Calculated properties

1. triclinic C₁₂H₁₆Cl₄N₂O₆Pt in P-1, triclinic, at 4 gigapascals: HSE06+D3(BJ) calculated energy gap 2.68 eV
2. orthorhombic Mo4 Nb3 Ta3 W4 in Amm2, orthorhombic, ordered Amm2 structure with 33% unlike-atom pairs: hybrid DFT (HSE06) (remark: doubtful: it includes the strain energy of another functional's geometry) energy relative to the Cmmm ordering -0.368 meV atom⁻¹
3. RuCu3Ga5 in I-4m2, at 5 GPa: TPSS (remark: doubtful) electronic density of states near the Fermi level (within about 0.2 eV) 0.423 states/eV per atom
4. monoclinic Co1 Rh2 Se4 in C2/m, monoclinic, +5.4% shear deformation between [001] and [010]: DFT-PBEsol ⟨dNN⟩ 2.413 Å, minimum first-shell coordination distance d_min of Rh 2.417 Å, longest Rh–X distance (X = first-shell neighbor) 2.739 Å
5. trigonal Se1 Sn1 Zn1 in P3m1, trigonal: DFT (LDA) electronic density of states near the Fermi level (within about 0.2 eV) 0.335 states/eV per atom, average electron speed at the Fermi level 8.712 10⁵ m/s
6. tetragonal Al5 Mn2 Mo1 in I4/mmm, tetragonal, uniaxial [100] strain of -3%: SCAN+rVV10 net magnetization 0.64 μ_B/atom
7. Ag2GeS3 in Cmc21, +1.6% biaxial strain in the (100) plane: DFT-PBEsol (remark: doubtful: the gap is so narrow that the bands may be inverted) reciprocal of the direction-averaged inverse hole effective mass 0.919 m0
8. rhombohedral H4 Pb1 Ti1 in R-3m, rhombohedral: MACE-MPA-0 (machine-learned potential) (remark: doubtful: the cell is unstable against strain in DFT) elastic constant C11 108.2 GPa, elastic constant C12 39.43 GPa, elastic constant C13 31.04 GPa, elastic constant C33 87.41 GPa, elastic constant C44 -21.37 GPa
9. tetragonal Cs2 F5 In1 in P4/mmm, tetragonal: SevenNet-l3i5 (machine-learned potential) E_f -2.76 eV/atom
10. tetragonal Cd2 Fe3 Ga1 in P4/mmm, tetragonal: hybrid DFT (HSE06) net magnetization 1.41 μ_B/atom
11. W2ReS3Se3 in Cm: HSE06+D3(BJ) electronic density of states near the Fermi level (within about 0.2 eV) 0.313 states/eV per atom
12. Pb4GeS5 in I4: DFT (LDA) me* 0.31 m0
13. tetragonal Al2 Be1 N4 Si1 in I-42m, tetragonal: hybrid DFT (HSE06) calculated Eg^dir 4.718 eV, G_VRH 148.9 GPa, VRH-averaged elastic modulus E 365.3 GPa, elastic constant C11 334.1 GPa, elastic constant C12 159.3 GPa, elastic constant C13 164.4 GPa
14. hexagonal CdSe: DFT (LDA) mean atomic volume 27.8 Å³/atom [measured: volume = 28.05 Å³/atom (diffraction)]
15. monoclinic Bi2 Co1 Cu4 Pd5 in Cm, monoclinic: DFT-PBEsol net magnetization 0.17 μ_B/atom
16. InTe2 in P-3m1: GW (G₀W₀@PBE) electronic density of states near the Fermi level (within about 0.2 eV) 0.515 states/eV per atom, average electron speed at the Fermi level 8.521 10⁵ m/s